DFT results

According to GGA-PBEsol, GeSi$_2$O$_6$ in C222, orthorhombic (+1.5% uniaxial strain along [010]) has a theoretical band gap of 4.56 eV. According to PBE+D3(BJ), Ti2SSe3 in P3m1 has a formation energy of -1.19 eV/atom. According to rev-vdW-DF2, BiGa3Se2Te4 in R3m (on the lattice of BiSb3Se2Te4) has a theoretical band gap of 0.00 eV. At the GGA-PBEsol level, brookite titanium dioxide shows a mean electron effective mass of 1.48 m_e. In the lab, TiO2 (anatase, I41/amd) shows an electron mass of 1 m_e (single crystal). According to r²SCAN, ordered In$_{0.2}$Al$_{0.8}$P$_{0.5}$Sb$_{0.5}$ in Cm, monoclinic (+1.5% uniaxial strain along [010]) has a hole mass (harmonic mean over directions) of 0.339 m_e, an energy relative to the unstrained cell of 1.743 meV/atom and a uniaxial stress, positive in tension of 1.447 GPa. According to r²SCAN, a two-dimensional (2D) nanosheet of ordered Hf$_{0.5}$Ti$_{0.5}$S$_3$ (remark: doubtful) has an ionization energy of 6.06 eV. At the rigid-ion Morse (force field) level, rutile-type zirconia (-2.4% biaxial strain in the (100) plane) shows a volume of 12.6 Å³/atom. Experimentally, unstrained ZrO2 (P21/c) has a volume of 11.72 Å³/atom (diffraction). According to AM05, lanthanum scandate in P$\bar{3}$m1, trigonal has a hole mass (harmonic mean over directions) of 3.590 m_e. According to r²SCAN, Na$_4$Rh$_2$HgSi in R3m, rhombohedral (remark: doubtful: it includes the strain energy of another functional's geometry) has a formation energy of 0.03 eV/atom. According to GW (G0W0@PBEsol), NbFeSb in F-43m (+4.5% uniaxial strain along [001]) has a theoretical smallest direct gap of 0.792 eV. At the r²SCAN+rVV10 level, anti-litharge copper(I) iodide (+1% uniaxial strain along [110]) shows an energy relative to the unstrained cell of -0.020 meV/atom and a uniaxial stress, positive in tension of -0.042 GPa. At the r²SCAN level, Cu$_3$AsSe$_4$ in I$\bar{4}$2m, tetragonal (+1.5% uniaxial strain along [001]) shows a density of states within about 0.2 eV of the Fermi level of 0.289 states/eV per atom. According to MACE-MPA-0 (machine-learned potential), Pb$_2$BiTaO$_6$ in I4/m, tetragonal has a lowest optical phonon at the zone centre (negative if imaginary) of -120.6 cm⁻¹. According to PBE+D3(BJ), HfSnS$_2$Se$_2$ in P3m1, trigonal has a lattice constant a of 3.702 Å, a lattice constant c of 12.00 Å, a density of 6.054 g/cm³, a mean distance to the nearest neighbour of 2.607 Å, a shortest distance from Se to its first shell of neighbours of 2.682 Å and a longest distance from Se to its first shell of neighbours of 2.688 Å. At the GGA-PBEsol level, Cd$_5$Zn$_2$S$_7$ in R3m, rhombohedral shows a hole mass (harmonic mean over directions) of 0.346 m_e. At the PET-MAD-S 1.6 (machine-learned potential) level, Ga$_6$P$_2$AsSb$_3$ in Pm, monoclinic (-1.6% biaxial strain in the (001) plane) shows a volume of 24.2 Å³/atom.